Relaxed structures from a DFT study of W on Bi's site in Bi2Te3 (R-3m)

They can include metastable forms and reference structures, such as a clean host or a free molecule. Learned potentials proposed many of the starting structures, and made any amorphous part.

A periodic cell (Bi19Te30W, charge +3), relaxed in r2SCAN+rVV10 with forces of up to 0.13 eV/Å left:
50
Lattice="-10.9873 3.8061 0 -2.1975 6.3435 -10.4599 -2.1975 -8.8809 -10.4599" pbc="T T T"
Te -4.416 -2.514 -20.874
Bi -8.765 -0.141 -18.97
Bi -13.159 0 -18.848
Te -13.194 2.544 -17.169
Te -6.616 -1.32 -17.113
Te -10.947 -1.242 -17.114
Te -8.772 -2.501 -14.264
Te -4.369 -2.451 -14.301
Te -8.774 5.103 -14.252
Te -13.171 -2.479 -14.246
Te -10.932 1.287 -14.22
Te -6.567 1.305 -14.238
Te -13.182 5.109 -14.245
Bi -6.586 -3.782 -12.551
Bi -13.241 0.028 -12.579
Bi -10.942 3.883 -12.564
Bi -10.972 -3.8 -12.487
Bi -8.817 -0.007 -12.529
Bi -4.412 0.035 -12.459
Bi -6.555 3.799 -12.527
Bi -13.159 7.581 -12.511
Te -8.77 -5.074 -10.482
Te -10.997 -1.256 -10.446
Te -4.39 2.543 -10.439
Te -8.774 2.563 -10.402
Te -11.014 6.313 -10.416
Te -6.604 6.324 -10.411
Te -4.392 -4.813 -10.293
Te -6.347 -1.413 -10.28
Te -2.483 -1.389 -10.172
Bi -2.245 -6.478 -8.499
Bi -8.871 -2.452 -8.512
Bi -10.954 1.368 -8.451
W -4.368 -2.587 -8.41
Bi -6.634 1.248 -8.428
Bi -2.195 1.266 -8.352
Bi -4.398 5.012 -8.335
Bi -8.78 5.065 -8.318
Te -6.333 -3.68 -7.04
Te -2.472 -3.652 -6.948
Te -4.444 -0.331 -6.864
Te -8.851 -0.022 -6.684
Te -6.599 3.711 -6.617
Te -11.006 3.777 -6.599
Te -2.186 3.769 -6.619
Te -2.181 -1.22 -3.821
Te -4.38 2.549 -3.82
Te -8.772 2.572 -3.777
Bi -2.203 1.28 -2.102
Bi -6.595 1.322 -2.021

A periodic cell (Bi19Te30W, charge +1, atomic moments summing to 1.8 μB), relaxed in r2SCAN+rVV10 with forces of up to 0.12 eV/Å left:
50
Lattice="-10.9873 3.8061 0 -2.1975 6.3435 -10.4599 -2.1975 -8.8809 -10.4599" pbc="T T T"
Bi -8.782 -0.04 -18.895
Bi -13.173 0.003 -18.85
Te -10.984 -1.26 -17.101
Te -6.608 -1.306 -17.123
Te -13.197 2.53 -17.134
Te -8.765 -2.503 -14.259
Te -4.36 -2.479 -14.278
Te -13.178 -2.499 -14.249
Te -10.947 1.298 -14.209
Te -6.578 1.317 -14.248
Te -13.174 5.12 -14.237
Te -8.802 5.09 -14.228
Bi -6.574 -3.805 -12.559
Bi -10.983 -3.792 -12.491
Bi -13.193 0.003 -12.517
Bi -8.816 0.018 -12.533
Bi -4.399 0.023 -12.49
Bi -6.592 3.8 -12.484
Bi -10.971 3.881 -12.51
Bi -13.178 7.621 -12.5
Te -8.783 -5.07 -10.477
Te -10.986 -1.266 -10.47
Te -2.213 -8.855 -10.436
Te -4.398 2.53 -10.44
Te -8.774 2.551 -10.422
Te -10.993 6.342 -10.434
Te -6.589 6.341 -10.44
Te -4.412 -4.858 -10.319
Te -6.374 -1.413 -10.324
Te -2.381 -1.341 -10.275
W -4.395 -2.533 -8.58
Bi -2.215 -6.388 -8.456
Bi -8.779 -2.518 -8.417
Bi -6.627 1.232 -8.405
Bi -11.018 1.296 -8.409
Bi -2.205 1.254 -8.374
Bi -4.391 5.039 -8.37
Bi -8.778 5.071 -8.361
Te -6.335 -3.683 -6.962
Te -2.486 -3.678 -6.961
Te -4.426 -0.335 -6.873
Te -8.841 -0.044 -6.64
Te -6.598 3.72 -6.643
Te -11.005 3.77 -6.629
Te -2.206 3.778 -6.629
Te -2.196 -1.237 -3.809
Te -4.372 2.545 -3.831
Te -8.769 2.571 -3.777
Bi -2.209 1.258 -2.083
Bi -6.585 1.31 -2.017

A periodic cell (Bi19Te30W, charge -1, atomic moments summing to 1.9 μB), relaxed in r2SCAN+rVV10 with forces of up to 0.17 eV/Å left:
50
Lattice="-10.9873 3.8061 0 -2.1975 6.3435 -10.4599 -2.1975 -8.8809 -10.4599" pbc="T T T"
Bi -13.183 0.006 -18.853
Bi -8.759 -0.023 -18.908
Te -10.978 -1.257 -17.122
Te -6.596 -1.298 -17.137
Te -13.186 2.532 -17.129
Te -13.152 -2.465 -14.257
Te -8.761 -2.478 -14.261
Te -4.361 -2.481 -14.26
Te -6.552 1.319 -14.257
Te -10.913 1.306 -14.22
Te -13.166 5.118 -14.223
Te -8.816 5.071 -14.219
Bi -8.78 0.034 -12.554
Bi -10.989 -3.775 -12.502
Bi -6.586 -3.806 -12.534
Bi -13.164 0.019 -12.51
Bi -4.384 0.02 -12.497
Bi -6.62 3.804 -12.453
Bi -10.981 3.85 -12.486
Bi -13.199 7.652 -12.486
Te -2.206 -8.869 -10.467
Te -8.793 -5.084 -10.479
Te -10.971 -1.247 -10.483
Te -6.574 6.332 -10.476
Te -4.396 -4.878 -10.366
Te -4.408 2.528 -10.437
Te -8.79 2.553 -10.424
Te -11.007 6.35 -10.424
Te -6.401 -1.391 -10.335
Te -2.396 -1.341 -10.255
W -4.417 -2.571 -8.624
Bi -2.188 -6.332 -8.427
Bi -8.763 -2.536 -8.428
Bi -6.607 1.207 -8.375
Bi -2.219 1.25 -8.357
Bi -11.024 1.283 -8.387
Bi -4.391 5.041 -8.381
Bi -8.773 5.075 -8.386
Te -6.339 -3.717 -6.968
Te -2.505 -3.675 -6.934
Te -4.432 -0.39 -6.884
Te -8.843 -0.062 -6.64
Te -6.6 3.742 -6.634
Te -11.005 3.776 -6.639
Te -2.227 3.768 -6.62
Te -2.202 -1.21 -3.795
Te -4.385 2.538 -3.813
Te -8.771 2.578 -3.78
Bi -2.214 1.27 -2.069
Bi -6.617 1.274 -2

A periodic cell (Bi19Te30W, charge -3), relaxed in r2SCAN+rVV10 with forces of up to 0.36 eV/Å left:
50
Lattice="-10.9873 3.8061 0 -2.1975 6.3435 -10.4599 -2.1975 -8.8809 -10.4599" pbc="T T T"
Bi -13.18 -0.012 -18.886
Bi -8.756 -0.042 -18.903
Te -6.567 -1.292 -17.155
Te -10.973 -1.266 -17.146
Te -13.156 2.507 -17.11
Te -4.346 -2.488 -14.253
Te -13.133 -2.439 -14.277
Te -8.714 -2.446 -14.27
Te -6.504 1.33 -14.278
Te -10.9 1.262 -14.199
Te -8.849 5.03 -14.238
Te -13.148 5.132 -14.234
Bi -10.968 -3.774 -12.522
Bi -6.539 -3.838 -12.516
Bi -13.141 0.009 -12.465
Bi -8.713 -0.006 -12.544
Bi -4.353 0.006 -12.497
Bi -10.979 3.76 -12.496
Bi -13.214 7.651 -12.528
Bi -6.643 3.788 -12.448
Te -8.778 -5.093 -10.501
Te -10.939 -1.242 -10.505
Te -4.398 2.539 -10.461
Te -6.567 6.327 -10.513
Te -8.791 2.559 -10.43
Te -11.021 6.361 -10.445
Te -4.376 -4.862 -10.328
Te -6.367 -1.398 -10.303
Te -2.425 -1.339 -10.195
W -4.39 -2.616 -8.537
Bi -2.111 -6.339 -8.372
Bi -8.748 -2.555 -8.405
Bi -10.995 1.261 -8.358
Bi -4.373 5.039 -8.421
Bi -8.786 5.067 -8.429
Bi -6.589 1.22 -8.346
Bi -2.218 1.266 -8.34
Te -6.3 -3.742 -6.999
Te -2.54 -3.66 -6.949
Te -4.428 -0.519 -6.917
Te -8.823 -0.072 -6.629
Te -11.006 3.778 -6.644
Te -6.58 3.758 -6.649
Te -2.231 3.778 -6.625
Te -2.236 -1.179 -3.826
Te -4.364 2.535 -3.816
Te -8.748 2.607 -3.821
Bi -2.208 1.267 -2.086
Bi -6.653 1.235 -2.025
Te -10.961 3.812 -0.053

A periodic cell (Bi19Te30W, charge -2, atomic moments summing to 1.1 μB), relaxed in r2SCAN+rVV10 with forces of up to 0.15 eV/Å left:
50
Lattice="-10.9873 3.8061 0 -2.1975 6.3435 -10.4599 -2.1975 -8.8809 -10.4599" pbc="T T T"
Bi -13.181 0.001 -18.862
Bi -8.751 -0.033 -18.92
Te -10.978 -1.258 -17.129
Te -6.586 -1.301 -17.142
Te -13.164 2.526 -17.122
Te -13.149 -2.455 -14.257
Te -8.769 -2.467 -14.252
Te -4.349 -2.504 -14.254
Te -6.55 1.312 -14.259
Te -10.906 1.292 -14.211
Te -13.171 5.137 -14.234
Te -8.842 5.063 -14.228
Bi -10.988 -3.771 -12.506
Bi -6.573 -3.815 -12.519
Bi -13.16 0.021 -12.488
Bi -8.782 0.02 -12.539
Bi -4.378 0.024 -12.509
Bi -11.001 3.824 -12.497
Bi -6.639 3.804 -12.464
Bi -13.219 7.677 -12.509
Te -8.796 -5.086 -10.478
Te -10.964 -1.252 -10.482
Te -4.418 2.523 -10.454
Te -6.57 6.324 -10.487
Te -4.389 -4.878 -10.355
Te -8.8 2.571 -10.434
Te -11.024 6.356 -10.436
Te -6.381 -1.385 -10.328
Te -2.398 -1.352 -10.238
W -4.413 -2.578 -8.59
Bi -2.154 -6.328 -8.371
Bi -8.75 -2.529 -8.418
Bi -2.231 1.246 -8.363
Bi -11.018 1.284 -8.384
Bi -4.383 5.035 -8.399
Bi -8.789 5.084 -8.403
Bi -6.605 1.233 -8.348
Te -6.33 -3.737 -6.973
Te -2.523 -3.627 -6.934
Te -4.409 -0.442 -6.9
Te -8.84 -0.059 -6.635
Te -11.008 3.781 -6.642
Te -6.596 3.759 -6.641
Te -2.228 3.759 -6.625
Te -2.233 -1.174 -3.804
Te -4.385 2.531 -3.802
Te -8.764 2.583 -3.792
Bi -2.217 1.277 -2.066
Bi -6.634 1.264 -2.001
Te -0.004 0.006 -0.014

A periodic cell (Bi19Te30W, atomic moments summing to 2.6 μB), relaxed in r2SCAN+rVV10 with forces of up to 0.13 eV/Å left:
50
Lattice="-10.9873 3.8061 0 -2.1975 6.3435 -10.4599 -2.1975 -8.8809 -10.4599" pbc="T T T"
Bi -8.778 -0.02 -18.888
Bi -13.183 0.012 -18.846
Te -10.987 -1.264 -17.109
Te -6.603 -1.294 -17.123
Te -13.185 2.534 -17.124
Te -8.766 -2.485 -14.259
Te -4.359 -2.482 -14.272
Te -6.572 1.324 -14.262
Te -13.176 -2.503 -14.243
Te -10.953 1.296 -14.208
Te -13.174 5.119 -14.232
Te -8.799 5.08 -14.234
Bi -10.98 -3.794 -12.495
Bi -6.574 -3.792 -12.537
Bi -13.183 -0.001 -12.507
Bi -8.803 0.029 -12.544
Bi -4.4 0.022 -12.495
Bi -6.599 3.807 -12.474
Bi -10.963 3.875 -12.502
Bi -13.187 7.636 -12.484
Te -2.208 -8.874 -10.459
Te -8.784 -5.082 -10.479
Te -10.979 -1.26 -10.478
Te -4.402 2.53 -10.44
Te -8.788 2.556 -10.432
Te -10.989 6.347 -10.434
Te -6.592 6.33 -10.447
Te -4.407 -4.881 -10.345
Te -6.403 -1.388 -10.335
Te -2.386 -1.34 -10.29
W -4.4 -2.553 -8.621
Bi -2.201 -6.341 -8.429
Bi -8.766 -2.528 -8.421
Bi -6.605 1.227 -8.386
Bi -2.216 1.24 -8.372
Bi -11.031 1.275 -8.405
Bi -4.392 5.049 -8.373
Bi -8.783 5.058 -8.369
Te -6.347 -3.698 -6.957
Te -2.473 -3.684 -6.922
Te -4.42 -0.333 -6.88
Te -8.841 -0.053 -6.647
Te -6.593 3.74 -6.625
Te -11.012 3.766 -6.631
Te -2.213 3.774 -6.632
Te -2.196 -1.23 -3.802
Te -4.375 2.54 -3.822
Te -8.768 2.569 -3.784
Bi -2.208 1.255 -2.076
Bi -6.588 1.296 -2.024

A periodic cell (Bi19Te30W, charge +2, atomic moments summing to 1 μB), relaxed in r2SCAN+rVV10 with forces of up to 0.11 eV/Å left:
50
Lattice="-10.9873 3.8061 0 -2.1975 6.3435 -10.4599 -2.1975 -8.8809 -10.4599" pbc="T T T"
Te -4.413 -2.51 -20.89
Bi -8.759 -0.095 -18.944
Bi -13.156 0.012 -18.857
Te -10.953 -1.253 -17.124
Te -6.605 -1.322 -17.119
Te -13.193 2.53 -17.134
Te -8.768 -2.501 -14.257
Te -4.361 -2.474 -14.284
Te -13.179 5.119 -14.252
Te -13.171 -2.483 -14.245
Te -10.935 1.283 -14.219
Te -6.574 1.311 -14.242
Te -8.783 5.105 -14.24
Bi -6.572 -3.791 -12.557
Bi -10.956 3.881 -12.563
Bi -10.974 -3.79 -12.481
Bi -13.198 -0.003 -12.537
Bi -8.817 0.004 -12.52
Bi -4.406 0.029 -12.477
Bi -6.587 3.785 -12.496
Bi -13.178 7.608 -12.513
Te -8.777 -5.07 -10.476
Te -10.987 -1.262 -10.461
Te -4.4 2.531 -10.441
Te -8.78 2.558 -10.422
Te -11.01 6.326 -10.424
Te -6.594 6.348 -10.421
Te -4.398 -4.833 -10.317
Te -6.374 -1.412 -10.306
Te -2.44 -1.375 -10.207
Bi -2.217 -6.419 -8.473
W -4.403 -2.504 -8.515
Bi -8.796 -2.501 -8.421
Bi -11.012 1.295 -8.39
Bi -6.658 1.253 -8.428
Bi -2.189 1.269 -8.368
Bi -4.391 5.031 -8.36
Bi -8.787 5.055 -8.351
Te -6.319 -3.692 -6.986
Te -2.5 -3.677 -6.967
Te -4.438 -0.308 -6.882
Te -8.841 -0.042 -6.633
Te -6.601 3.718 -6.637
Te -11.001 3.775 -6.614
Te -2.184 3.769 -6.636
Te -2.199 -1.235 -3.817
Te -4.381 2.545 -3.824
Te -8.772 2.575 -3.776
Bi -2.206 1.261 -2.093
Bi -6.593 1.329 -2.018

A periodic cell (Bi37Te57W, charge +3), relaxed in r2SCAN+rVV10 with forces of up to 0.11 eV/Å left:
95
Lattice="-4.3949 10.1496 -10.4599 -15.3822 3.8061 0 -4.3949 12.687 10.4599" pbc="T T T"
Bi -17.598 12.674 -8.455
Bi -13.234 12.654 -8.462
Bi -8.824 12.633 -8.435
Te -15.391 11.397 -6.757
Te -17.582 15.214 -6.757
Te -13.181 15.207 -6.783
Te -8.792 15.185 -6.769
Te -4.397 7.612 -6.748
Te -11.013 11.399 -6.739
Te -6.596 11.396 -6.744
Te -10.993 6.36 -3.753
Te -17.59 10.171 -3.758
Te -13.179 10.151 -3.752
Te -4.419 10.163 -3.765
Te -15.387 13.96 -3.752
Te -13.198 17.768 -3.803
Te -8.797 17.78 -3.783
Te -6.602 6.373 -3.747
Te -8.792 10.16 -3.738
Te -10.98 13.959 -3.719
Te -6.59 13.96 -3.739
Te -17.601 17.766 -3.748
Bi -13.181 5.095 -2.069
Bi -4.402 5.062 -2.091
Bi -15.37 8.899 -2.059
Bi -6.603 8.893 -2.064
Bi -17.593 12.698 -2.085
Bi -8.813 12.716 -2.08
Bi -19.791 16.5 -2.052
Bi -15.396 16.512 -2.076
Bi -10.966 16.556 -2.072
Bi -13.155 20.325 -2.063
Bi -8.746 20.312 -2.055
Bi -8.802 5.09 -2.044
Bi -10.978 8.873 -2.033
Bi -13.208 12.658 -2.043
Bi -6.567 16.517 -2.043
Bi -17.602 20.325 -2.045
Te -10.994 3.814 -0.027
Te -6.591 3.85 0.004
Te -2.212 3.819 -0.008
Te -13.199 7.61 -0.031
Te -8.79 7.625 -0.012
Te -15.396 11.417 -0.041
Te -10.964 11.419 0.013
Te -13.19 15.212 0.005
Te -8.8 15.209 0.001
Te -19.798 19.036 -0.037
Te -15.397 19.036 -0.011
Te -11.002 19.027 -0.022
Te -21.994 22.838 -0.029
Te -17.597 22.844 -0.034
Te -13.202 22.832 -0.026
Te -17.808 15.097 0.149
Te -4.417 7.935 0.179
Te -6.343 11.256 0.194
Bi -17.65 10.039 1.916
W -4.421 10.124 1.934
Bi -15.325 14.034 1.933
Bi -17.515 17.784 1.94
Bi -15.401 6.311 2.014
Bi -11.026 6.339 1.987
Bi -6.613 6.265 1.973
Bi -13.249 10.158 1.991
Bi -8.868 10.164 1.99
Bi -6.679 13.957 1.959
Bi -13.165 17.79 2.036
Bi -8.81 17.773 2.02
Bi -19.806 21.543 2.006
Bi -15.396 21.576 2.021
Bi -11.002 21.563 2.014
Bi -11.015 13.968 2.054
Te -17.883 12.857 3.375
Te -19.784 16.183 3.383
Te -6.333 9.037 3.473
Te -15.446 8.892 3.665
Te -11.015 8.895 3.689
Te -13.246 12.693 3.704
Te -8.808 12.693 3.717
Te -15.383 16.504 3.695
Te -10.992 16.51 3.739
Te -6.608 16.454 3.693
Te -17.601 20.26 3.688
Te -13.195 20.309 3.722
Te -15.401 11.434 6.711
Te -10.995 11.435 6.709
Te -6.587 11.423 6.666
Te -17.61 15.227 6.673
Te -13.194 15.247 6.711
Te -8.808 15.268 6.729
Te -19.793 19.034 6.693
Bi -11.009 13.932 8.413
Bi -6.558 13.926 8.371
Bi -15.381 13.983 8.394
Te -4.411 12.691 10.43

A periodic cell (Bi37Te57W, charge +1, atomic moments summing to 1.8 μB), relaxed in r2SCAN+rVV10:
95
Lattice="-4.3949 10.1496 -10.4599 -15.3822 3.8061 0 -4.3949 12.687 10.4599" pbc="T T T"
Bi -17.605 12.679 -8.427
Bi -13.217 12.667 -8.435
Bi -8.805 12.667 -8.427
Te -4.404 7.602 -6.729
Te -15.39 11.404 -6.738
Te -10.999 11.404 -6.732
Te -6.599 11.401 -6.729
Te -17.583 15.223 -6.739
Te -13.169 15.213 -6.749
Te -8.785 15.204 -6.732
Te -13.181 17.757 -3.769
Te -10.986 6.36 -3.719
Te -6.592 6.364 -3.716
Te -17.583 10.159 -3.728
Te -13.169 10.152 -3.715
Te -8.781 10.16 -3.715
Te -4.41 10.157 -3.734
Te -15.372 13.956 -3.721
Te -10.962 13.951 -3.7
Te -6.593 13.97 -3.724
Te -17.591 17.778 -3.713
Te -8.794 17.78 -3.733
Bi -17.569 12.686 -2.058
Bi -8.798 12.712 -2.05
Bi -13.179 5.081 -2.039
Bi -8.786 5.095 -2.012
Bi -4.388 5.068 -2.041
Bi -15.359 8.881 -2.032
Bi -10.965 8.88 -2.005
Bi -6.587 8.895 -2.026
Bi -13.181 12.675 -1.994
Bi -19.784 16.509 -2.041
Bi -15.365 16.51 -2.041
Bi -10.958 16.519 -2.003
Bi -6.583 16.519 -2.019
Bi -17.59 20.324 -2.022
Bi -13.166 20.319 -2.037
Bi -8.779 20.319 -2.039
Te -0.013 0.008 0.002
Te -10.992 3.814 0.005
Te -6.588 3.828 0.015
Te -2.205 3.811 -0.002
Te -13.188 7.611 0.001
Te -8.779 7.62 0.013
Te -15.386 11.41 -0.015
Te -10.97 11.42 0.015
Te -13.193 15.217 0.007
Te -8.796 15.21 0.013
Te -19.791 19.035 -0.008
Te -15.405 19.038 0
Te -10.998 19.026 0.008
Te -21.997 22.836 0.001
Te -17.592 22.841 0
Te -13.199 22.826 -0.001
Te -17.79 15.106 0.129
Te -4.395 7.862 0.159
Te -6.392 11.298 0.166
W -4.425 10.134 1.808
Bi -15.412 6.342 2.035
Bi -11.007 6.34 2.019
Bi -6.588 6.306 2.021
Bi -17.617 10.149 2.017
Bi -13.221 10.144 2.03
Bi -8.818 10.164 2.038
Bi -6.61 13.931 2.028
Bi -15.409 13.96 2.01
Bi -11.02 13.952 2.049
Bi -8.811 17.745 2.042
Bi -17.581 17.752 1.996
Bi -13.206 17.759 2.042
Bi -19.81 21.547 2.027
Bi -15.408 21.561 2.036
Bi -11.01 21.556 2.032
Te -19.775 16.165 3.448
Te -6.331 9.023 3.474
Te -17.861 12.836 3.452
Te -15.412 8.897 3.725
Te -10.993 8.885 3.721
Te -13.236 12.681 3.73
Te -8.8 12.69 3.74
Te -15.401 16.481 3.72
Te -11.009 16.492 3.742
Te -6.589 16.467 3.736
Te -17.607 20.26 3.717
Te -13.199 20.291 3.733
Te -15.405 11.444 6.738
Te -10.992 11.444 6.738
Te -6.601 11.445 6.716
Te -17.595 15.232 6.721
Te -13.195 15.243 6.744
Te -19.785 19.024 6.72
Te -8.805 15.278 6.76
Bi -15.386 13.977 8.433
Bi -11.005 13.954 8.448
Bi -6.566 13.974 8.444

A periodic cell (Bi37Te57W, atomic moments summing to 2.6 μB), relaxed in r2SCAN+rVV10:
95
Lattice="-4.3949 10.1496 -10.4599 -15.3822 3.8061 0 -4.3949 12.687 10.4599" pbc="T T T"
Bi -17.596 12.678 -8.435
Bi -13.199 12.683 -8.439
Bi -8.802 12.678 -8.438
Te -4.399 7.602 -6.738
Te -15.383 11.415 -6.739
Te -10.989 11.412 -6.74
Te -6.597 11.408 -6.74
Te -17.58 15.217 -6.74
Te -13.173 15.225 -6.75
Te -8.783 15.215 -6.741
Te -13.189 17.751 -3.755
Te -10.987 6.357 -3.726
Te -6.586 6.359 -3.712
Te -17.588 10.162 -3.718
Te -13.178 10.162 -3.722
Te -8.779 10.164 -3.713
Te -4.395 10.166 -3.73
Te -10.943 13.944 -3.69
Te -15.377 13.966 -3.708
Te -6.594 13.965 -3.717
Te -17.581 17.765 -3.708
Te -8.792 17.771 -3.721
Bi -13.182 5.076 -2.039
Bi -8.784 5.086 -2.022
Bi -4.384 5.097 -2.01
Bi -15.366 8.883 -2.033
Bi -10.972 8.886 -2.018
Bi -6.575 8.896 -2.022
Bi -17.567 12.693 -2.033
Bi -13.169 12.683 -2.002
Bi -8.772 12.695 -2.016
Bi -19.776 16.508 -2.027
Bi -15.377 16.497 -2.007
Bi -10.968 16.504 -2.003
Bi -6.584 16.509 -2.014
Bi -17.579 20.315 -2.021
Bi -13.183 20.302 -2.025
Bi -8.79 20.311 -2.032
Te -0.005 0.005 0.002
Te -10.991 3.807 -0.002
Te -6.594 3.813 -0.002
Te -2.198 3.811 -0.005
Te -13.186 7.61 -0.007
Te -8.786 7.614 0
Te -15.379 11.413 -0.013
Te -10.975 11.417 0.005
Te -13.182 15.22 0.007
Te -8.794 15.212 0.012
Te -19.782 19.034 0.002
Te -15.394 19.037 0.006
Te -10.989 19.026 0.008
Te -21.983 22.837 0.001
Te -17.586 22.836 0.002
Te -13.197 22.826 0.002
Te -4.398 7.825 0.129
Te -6.413 11.305 0.137
Te -17.751 15.129 0.125
W -4.401 10.144 1.799
Bi -15.397 6.343 2.029
Bi -10.997 6.337 2.019
Bi -6.588 6.346 2.024
Bi -13.197 10.142 2.025
Bi -8.781 10.142 2.033
Bi -17.607 10.159 2.012
Bi -15.415 13.945 2.031
Bi -11.009 13.939 2.045
Bi -6.597 13.92 2.036
Bi -17.609 17.743 2.039
Bi -13.212 17.748 2.031
Bi -8.8 17.741 2.035
Bi -19.797 21.553 2.031
Bi -15.408 21.552 2.038
Bi -11.006 21.555 2.024
Te -6.336 9.014 3.497
Te -17.847 12.83 3.458
Te -19.781 16.176 3.472
Te -15.398 8.897 3.717
Te -10.98 8.872 3.716
Te -13.211 12.666 3.734
Te -8.79 12.675 3.738
Te -15.398 16.476 3.729
Te -10.999 16.487 3.729
Te -6.583 16.463 3.737
Te -17.602 20.281 3.742
Te -13.192 20.285 3.728
Te -15.398 11.432 6.74
Te -10.989 11.433 6.739
Te -6.607 11.436 6.736
Te -17.594 15.226 6.723
Te -13.192 15.233 6.739
Te -19.788 19.019 6.725
Te -8.796 15.285 6.771
Bi -15.387 13.969 8.429
Bi -10.991 13.967 8.449
Bi -6.581 13.966 8.448

A periodic cell (Bi37Te57W, charge +2, atomic moments summing to 1 μB), relaxed in r2SCAN+rVV10 with forces of up to 0.10 eV/Å left:
95
Lattice="-4.3949 10.1496 -10.4599 -15.3822 3.8061 0 -4.3949 12.687 10.4599" pbc="T T T"
Bi -17.602 12.678 -8.437
Bi -13.222 12.658 -8.438
Bi -8.798 12.662 -8.425
Te -13.162 15.21 -6.762
Te -4.397 7.605 -6.735
Te -15.385 11.398 -6.745
Te -10.999 11.407 -6.732
Te -6.589 11.401 -6.73
Te -17.576 15.218 -6.746
Te -8.776 15.2 -6.74
Te -13.182 17.765 -3.771
Te -8.798 17.781 -3.753
Te -10.986 6.364 -3.729
Te -6.587 6.365 -3.723
Te -13.164 10.145 -3.717
Te -17.568 10.166 -3.732
Te -8.781 10.163 -3.718
Te -4.404 10.159 -3.744
Te -15.369 13.956 -3.73
Te -10.962 13.951 -3.697
Te -6.581 13.965 -3.73
Te -17.592 17.771 -3.736
Bi -4.383 5.067 -2.051
Bi -17.573 12.689 -2.069
Bi -8.797 12.713 -2.056
Bi -19.778 16.506 -2.052
Bi -15.368 16.518 -2.058
Bi -13.175 5.085 -2.042
Bi -8.788 5.101 -2.022
Bi -15.356 8.883 -2.025
Bi -10.959 8.874 -2.011
Bi -6.586 8.892 -2.034
Bi -13.187 12.662 -2.009
Bi -10.946 16.532 -2.015
Bi -6.571 16.526 -2.029
Bi -17.597 20.334 -2.026
Bi -13.145 20.334 -2.049
Bi -8.759 20.325 -2.043
Te -0.009 0.008 -0.005
Te -10.986 3.818 0.001
Te -6.581 3.848 0.019
Te -2.203 3.808 -0.006
Te -13.183 7.615 0
Te -8.771 7.624 0.012
Te -15.382 11.415 -0.018
Te -10.955 11.421 0.027
Te -13.193 15.211 0.019
Te -8.794 15.217 0.006
Te -19.796 19.036 -0.02
Te -15.401 19.039 0.003
Te -10.994 19.033 -0.004
Te -21.991 22.838 -0.013
Te -17.587 22.84 -0.014
Te -13.198 22.833 -0.007
Te -4.391 7.894 0.175
Te -6.362 11.285 0.186
Te -17.815 15.091 0.153
W -4.445 10.13 1.851
Bi -15.407 6.339 2.031
Bi -11.012 6.335 2.01
Bi -6.587 6.275 1.99
Bi -17.616 10.136 2.003
Bi -13.243 10.15 2.02
Bi -8.846 10.172 2.01
Bi -6.615 13.944 2.023
Bi -15.364 14.006 1.983
Bi -17.54 17.774 1.968
Bi -13.176 17.782 2.039
Bi -8.797 17.754 2.035
Bi -19.809 21.545 2.018
Bi -15.393 21.578 2.031
Bi -11.002 21.561 2.029
Bi -11.001 13.973 2.051
Te -17.867 12.858 3.419
Te -19.762 16.171 3.422
Te -6.315 9.035 3.465
Te -15.412 8.898 3.72
Te -10.996 8.9 3.707
Te -13.24 12.7 3.715
Te -8.794 12.695 3.732
Te -15.383 16.504 3.71
Te -10.991 16.508 3.744
Te -6.585 16.474 3.736
Te -17.6 20.257 3.702
Te -13.194 20.3 3.731
Te -6.585 11.441 6.696
Te -15.398 11.454 6.729
Te -11 11.45 6.73
Te -17.591 15.239 6.713
Te -13.192 15.255 6.737
Te -19.78 19.03 6.714
Te -8.802 15.277 6.752
Bi -11.005 13.946 8.434
Bi -15.38 13.988 8.425
Bi -6.556 13.975 8.426
